Q: What does the RPA on the volume (on PBEsol's orbitals) give for cubic MgZrF6?
A: The V0 (RPA) is 15.93 Å³/atom.

As measured, Cs2NaYBr6 (Fm-3m) has a volume of 36.12 Å³/atom (diffraction).
Q: What does the RPA on the volume (on PBEsol's orbitals) give for double perovskite Cs2NaYBr6?
A: The V0 (RPA) is 35.56 Å³/atom.

Q: What does the RPA on the volume (on PBEsol's orbitals) give for cubic NaLi2P in Fm-3m?
A: The V0 (RPA) is 14.98 Å³/atom.

Q: What does the RPA on the volume (on PBEsol's orbitals) give for triclinic Li3RhO3 in P1?
A: The V0 (RPA) is 8.89 Å³/atom.

Task: estimate the the RPA on the volume (on PBEsol's orbitals) result for Cs2MgI2Br2 in I4/mmm.
Answer: V0 (RPA) 39.12 Å³/atom

Task: estimate the the RPA on the volume (on PBEsol's orbitals) result for LiNbN2 in R-3m.
Answer: V0 (RPA) 10.35 Å³/atom

Experimentally, CsI (Pm-3m) has a volume of 47.62 Å³/atom (diffraction).
Q: What does the RPA on the volume (on PBE's orbitals) give for CsCl-type CsI in Pm-3m?
A: The V0 (RPA) is 46.54 Å³/atom.

Task: estimate the the RPA on the volume (on PBEsol's orbitals) result for rhombohedral RbICl2 in R-3m.
Answer: V0 (RPA) 32.56 Å³/atom

Q: What does the RPA on the volume (on PBEsol's orbitals) give for monoclinic KIn5S8 in C2/m?
A: The V0 (RPA) is 23.39 Å³/atom.

When TlI (Pm-3m) is measured, the volume is 36.99 Å³/atom (diffraction).
Q: What does the RPA on the volume (on PBEsol's orbitals) give for rock-salt TlI?
A: The V0 (RPA) is 42.76 Å³/atom.

In experiments on Na3AlF6 (P21/c), the volume is 11.75 Å³/atom (diffraction).
Q: What does the RPA on the volume (on PBEsol's orbitals) give for monoclinic Na3AlF6 in P21/c?
A: The V0 (RPA) is 11.70 Å³/atom.

Task: estimate the the RPA on the volume (on PBEsol's orbitals) result for monoclinic SrCaNCl in P21/m.
Answer: V0 (RPA) 20.90 Å³/atom

Q: What does the RPA on the volume (on PBEsol's orbitals) give for orthorhombic In2Ga3P3S3 in Pmm2?
A: The V0 (RPA) is 22.80 Å³/atom.

Q: What does the RPA on the volume (on PBEsol's orbitals) give for tetragonal Fr2PdBr4 in I4/mmm?
A: The V0 (RPA) is 43.11 Å³/atom.

As measured, Tl3AsS3 (R3m) has a volume of 26.41 Å³/atom (diffraction).
Task: estimate the the RPA on the volume (on PBEsol's orbitals) result for rhombohedral Tl3AsS3 in R3m.
Answer: V0 (RPA) 26.61 Å³/atom

Q: What does the RPA on the volume (on PBEsol's orbitals) give for orthorhombic Li4GeO3(O2) in Pmn21?
A: The V0 (RPA) is 8.49 Å³/atom.

When Tl3VS4 (I-43m) is measured, the volume is 26.41 Å³/atom (diffraction).
Task: estimate the the RPA on the volume (on PBEsol's orbitals) result for Tl3VS4 in I-43m.
Answer: V0 (RPA) 26.57 Å³/atom

Task: estimate the the RPA on the volume (on PBEsol's orbitals) result for orthorhombic Fr2PdBr2Cl2 in Cmce.
Answer: V0 (RPA) 36.10 Å³/atom

Experiment gives KNaSO4 (P3m1) a volume of 13.96 Å³/atom (diffraction).
Task: estimate the the RPA on the volume (on PBEsol's orbitals) result for trigonal KNaSO4 in P-3m1.
Answer: V0 (RPA) 13.78 Å³/atom

Q: What does the RPA on the volume (on PBEsol's orbitals) give for monoclinic MgSn2F6 in P21/c?
A: The V0 (RPA) is 17.28 Å³/atom.

Q: What does the RPA on the volume (on PBEsol's orbitals) give for trigonal ordered Mg0.5Zn0.5Se0.5S0.5 in P3m1?
A: The V0 (RPA) is 22.76 Å³/atom.

Task: estimate the the RPA on the volume (on PBEsol's orbitals) result for cubic BaPo in Fm-3m.
Answer: V0 (RPA) 44.84 Å³/atom

Task: estimate the the RPA on the volume (on PBEsol's orbitals) result for chalcopyrite CuGaTe2 in I-42d.
Answer: V0 (RPA) 27.20 Å³/atom

Q: What does the RPA on the volume (on PBEsol's orbitals) give for hexagonal BeMoN2 in P63mc?
A: The V0 (RPA) is 8.81 Å³/atom.